DFT results

According to DFT-PBE, PdSe (P63mc) has a theoretical band gap of 0.00 eV. Experimentally, PdSe (B34, P42/m) has a band gap of 0.2 eV (polycrystal, thermal gap, n-type). According to DFT-PBE, Si2CN4 (Aea2) (+1.2% biaxial strain in the (001) plane) has a longest distance from C to its first shell of neighbours of 1.216 Å and a strain normal to the (001) plane of -0.639 %. At the DFT (LDA) level, Co7Ge4 (P-6m2) (+1.5% biaxial strain in the (0001) plane, other dimensions held) shows a mean distance to the nearest neighbour of 2.322 Å, a shortest distance from Co to its first shell of neighbours of 2.275 Å and a longest distance from Co to its first shell of neighbours of 2.611 Å. At the DFT-PBEsol level, Ag3SCl (R3) shows a shear modulus (Hill average) of 13.97 GPa, a Young's modulus (Hill average) of 38.87 GPa, an elastic constant C11 of 88.54 GPa, an elastic constant C12 of 60.25 GPa and an elastic constant C13 of 45.03 GPa. At the GFN1-xTB (tight binding) level, GeSi2N4 (Cc) (+2% biaxial strain in the (001) plane) shows a volume of 11.1 Å³/atom. According to DFT-PBEsol, ScInN2 (R-3m) has an elastic constant C33 of 358.9 GPa, an elastic constant C44 of 86.02 GPa and a hole mass (harmonic mean over directions) of 0.401 m_e. According to PBE+D3(BJ), VInP2I2 (P-6m2) has a volume of 25.2 Å³/atom. At the PET-OMAD-S (machine-learned potential) level, rhombohedral antimony shows a shear modulus (Hill average) of 25.07 GPa, a Young's modulus (Hill average) of 61.78 GPa, an elastic constant C11 of 82.65 GPa, an elastic constant C12 of 25.00 GPa, an elastic constant C13 of 23.49 GPa and an elastic constant C33 of 48.48 GPa. Measurements on it find a shear modulus of 20 GPa (trigonal), a Young's modulus of 78 GPa (rhombohedral), a C11 of 101 GPa (α-As type), a C12 of 34.5 GPa (single crystal, 295 K), a C13 of 26.4 GPa (single crystal, ultrasonic pulse echo) and a C33 of 44.9 GPa (α-As type). According to DFT-PBEsol, B20 RuGe has a volume of 14.1 Å³/atom. At the TPSS level, SnNi2Li (Fm-3m) (on the lattice of MnNi2Sn) shows a net moment of 0.00 μB/atom. At the PET-OMat-S (machine-learned potential) level, NiPtCoCu (Pmmm) shows a volume of 12.4 Å³/atom. At the DFT-PBEsol level, Cd2MgSe3 (P3m1) (+4.5% uniaxial strain along [1-100], other dimensions held) shows a mean distance to the nearest neighbour of 2.632 Å, a shortest distance from Cd to its first shell of neighbours of 2.655 Å and a longest distance from Cd to its first shell of neighbours of 2.679 Å.